Within DFT-PBEsol, substitutional Ge on the O site (site 1 of 3) in Ta2O5 [Pmmn] (Ge doping level: 10%) is found to have a largest spin moment on one atom of 0.000 μB.

Within DFT (r2SCAN), substitutional Mo on the Ge site (6-fold site) in Ge3N4 [I4_1/amd] (sublattice concentration 1/12) (remark: doubtful) is found to have a largest spin moment on one atom of 1.237 μB.

Within DFT (r2SCAN), V substituting for Cu in 3R β-CuCNS [R3m] (25% V) (remark: doubtful) is found to have a largest spin moment on one atom of 2.331 μB.

Within r2SCAN+rVV10, the (11-20) face of MnKSbI6 [P312] (film 3.8 angstroms in thickness) (remark: doubtful: the result may have an error that comes from the set-up or the analysis) is found to have a largest spin moment on one atom of 4.522 μB.

Within hybrid DFT (HSE06), the (001) surface of KFeCl4 [P21/c] (4.9 Å film) is found to have a largest spin moment on one atom of 4.033 μB.

The (010) face of CoBa2N2 [C2/m] (film 11.2 angstroms in thickness) was studied in hybrid DFT (HSE06) (remark: doubtful: the cells may be in different spin or electronic states, so their differences needn't come from the stated change), where its largest spin moment on one atom equals 2.052 μB.

Within hybrid DFT (HSE06), a (10-10) surface slab of MnTiBa2Se6 (about 12 Å thick, with sulfur in place of the outermost selenium) is found to have a largest spin moment on one atom of 3.451 μB.

V substituting for Pb in PbSe2 [I4/mcm] (6.25% V) was studied in hybrid DFT (HSE06), where its largest spin moment on one atom equals 2.482 μB.

Within PBEsol+SOC, Cu2USr2S5 [C2/m] (remark: doubtful: the moment doesn't fit the electron count, so bands are partly filled on this k-mesh) is found to have a largest spin moment on one atom of 1.613 μB and a largest orbital moment on one atom, in size of 1.991 μB.

PuK2Cl6 [C2/m] was studied in hybrid DFT (HSE06), where its largest spin moment on one atom equals 4.248 μB.

Within hybrid DFT (HSE06), the (001) surface of GdBi [Fm-3m] (15.7 Å film) is found to have a largest spin moment on one atom of 6.909 μB.

AmI2 [P2_1/c] was studied in hybrid DFT (HSE06), where its largest spin moment on one atom equals 6.918 μB.

Within DFT-PBEsol, the (100) face of FeRu3Sc4 [I4/mmm] (film 4.5 angstroms in thickness) is found to have a largest spin moment on one atom of 2.450 μB.

The (100) face of NiCs2Br5 [I4mm] (film 15.0 angstroms in thickness) was studied in HISS, where its largest spin moment on one atom equals 1.288 μB.

KCr3O8 [P-1] was studied in r2SCAN+rVV10, where its largest spin moment on one atom equals 2.371 μB.

Pd2MnO6 [P-31m] was studied in PBEsol+SOC, where its largest spin moment on one atom equals 2.712 μB and its largest orbital moment on one atom, in size equals 0.020 μB.

Within PBEsol+SOC, a nanosheet of CuF3 [C2/m] (1 monolayer) is found to have a largest spin moment on one atom of 1.046 μB and a largest orbital moment on one atom, in size of 0.088 μB.

Ru2SmP2 [I4/mmm] was studied in HISS, where its largest spin moment on one atom equals 5.804 μB.

Within r2SCAN+SOC, U3Sb4 [I-43d] (remark: doubtful: the moment doesn't fit the electron count, so bands are partly filled on this k-mesh) is found to have a largest spin moment on one atom of 2.113 μB and a largest orbital moment on one atom, in size of 1.369 μB. Measurements on U3Sb4 (I-43d) find an ordered moment of 1.72 μB (Th3P4 type, for U, U1-4 sites, net moment along [001]).

MnMg2O3 [C2/m] was studied in DFT-PBEsol, where its largest spin moment on one atom equals 4.216 μB.

olivine-type CoPO4 was studied in DFT (r2SCAN) (remark: not the ground state), where its largest spin moment on one atom equals 3.027 μB. As measured, CoPO4 (Pnma) has an ordered moment of 3.1 μB (for Co, neutron powder diffraction).

Within DFT-PBEsol, P substituting for O in SrZnO2 [P3121] (1 in 18) (remark: doubtful: this method may have relaxed the cell to another structure than the given one) is found to have a largest spin moment on one atom of 0.322 μB.

CuFeSb2O6 [R3] was studied in hybrid DFT (HSE06) (remark: doubtful: a reported test of magnetic order or of stability may not show what is said of it), where its largest spin moment on one atom equals 4.166 μB.

Within hybrid DFT (HSE06), Ti3La4LiO12 [P-1] is found to have a largest spin moment on one atom of 0.651 μB.

Within HSE12, VTiZr2S8 [P2/m] is found to have a largest spin moment on one atom of 1.101 μB.

The (001) face of spinel MnO2 (film 4.0 angstroms in thickness) was studied in DFT-PBEsol (remark: not the ground state), where its largest spin moment on one atom equals 2.447 μB.

Within DFT (r2SCAN), MnMgSe2O8 [I-4m2] is found to have a largest spin moment on one atom of 4.574 μB.

Cr substituting for Nb in 2H-NbSe2 [P63/mmc] (1 in 8) was studied in hybrid DFT (HSE06), where its largest spin moment on one atom equals 3.047 μB.

Substitutional Ti on the Fe site in FeLa2LiO6 [R-3] (sublattice concentration 1/4) was studied in EV93 (remark: not the ground state), where its largest spin moment on one atom equals 2.378 μB.

Within PBE0, substitutional Cd on the In site in In2AsBi [I-42d] (sublattice concentration 1/16) is found to have a largest spin moment on one atom of 0.059 μB.

Neutral antisite vanadium on the Sr sublattice in VAgSrO4 [P2_1/m] (28 atoms/cell) was studied in DFT (r2SCAN), where its largest spin moment on one atom equals 1.596 μB.

FeKO2 [I-42d] was studied in vdW-DF-cx, where its largest spin moment on one atom equals 3.535 μB. As measured, FeKO2 (Pbca) has an ordered moment of 3.91 μB (for Fe).